HSE gives As1 Ba4 (#221) a cell volume per atom of 57.1 Å3/atom.
DFT-LDA predicts that Ag1 Al1 Sc1 Y1 (#216) (lattice parameters set to MgYScAl values) has a density of electronic states g(E) within roughly 0.2 eV on either side of the Fermi level of 0.948 states/eV per atom and an average band velocity magnitude at EF of 2.473 10⁵ m/s.
HSE predicts that Al1 B4 N5 (#44) ((001) biaxial strain, ε∥ = +2%, ε⊥ = 0) has a computed bandgap energy of 4.57 eV.
r²SCAN gives Al3 Co2 Ni1 (#12) a minimum first-shell distance around Co of 2.403 angstrom and a largest Co–ligand distance in the first coordination shell of 2.944 angstrom.
r²SCAN+rVV10 gives Fe1 In1 Pt2 (#123) (remark: not the ground state) a computed bandgap energy of 0.00 eV.
GGA-PBEsol gives In2Ga5AlP8 (P3m1) an average electron effective mass of 0.17 m_e.
TPSS predicts that Cu1 Sn1 (#63) has a density of electronic states g(E) within roughly 0.2 eV on either side of the Fermi level of 0.350 states/eV per atom and an average band velocity magnitude at EF of 10.82 10⁵ m/s.
r²SCAN+rVV10 predicts that RuC4O4 (Ibam) has a cell volume per atom of 15.0 Å3/atom. When RuC4O4 (P21/c) is measured, the volume is 16.04 Å³/atom (diffraction).
r²SCAN predicts that Ag2 S3 Sc2 Se1 (#5) (biaxial ε∥ = +1%, (001) plane) has a lowest zone-centre optic mode frequency (negative when imaginary) of 27.19 cm^-1, a mean electronic dielectric constant ε∞ of 6.040 and a zero-frequency electronic refractive index (directional average) of 2.458.
GGA-PBEsol predicts that L12 TiZn3 (Pm-3m) has an elastic constant C44 of 87.34 GPa, a ν (Hill average) of 0.309, a longitudinal wave speed cL in a polycrystal of 5.117 km s⁻¹, a S-wave velocity of the polycrystalline material of 2.688 km s⁻¹ and a Debye temperature from elastic wave velocities of 369.3 K.
r²SCAN predicts that C6 Si5 Ta1 (#156) has an E_f of -0.21 eV/atom.
PBEsol+SOC gives Ag1 In1 Te2 (#122) (remark: doubtful: it includes the strain energy of another functional's geometry) an E_f of -0.21 eV/atom. Experimentally, it has a formation enthalpy of -115 kJ/mol (at 298 K, by electromotive force measurements).
r²SCAN predicts that Pb2OFI (Cmme) has a cell volume per atom of 24.1 Å3/atom.
r²SCAN+D3(BJ)-ATM predicts that Al1 In1 O6 Sn1 Sr1 (#146) has a static dielectric constant κ of 11.6.
DFT-LDA gives Ga2 O4 Sr1 (#5) a computed bandgap energy of 3.02 eV. As measured, Ga2 O4 Sr1 (phase not stated) has an optical gap of 4.7 eV (optical absorption).
GGA-PBEsol predicts that Cu1 Ge1 In1 O6 Si1 (#146) has an incompressibility of 187 GPa.